DFT results

crystal & space group & functional & result & measured \\
\hline
Ag1 Nb1 & R$\bar{3}$m & r2SCAN & mean atomic volume 17.6 A^3/atom & - \\
ZrSiO4 & Cmc21 & PBE & heat of formation -2.96 eV per atom & ZrSiO4 (I41/amd): formation enthalpy = -2024 kJ/mol (298 K, NIST-JANAF thermochemical tables) \\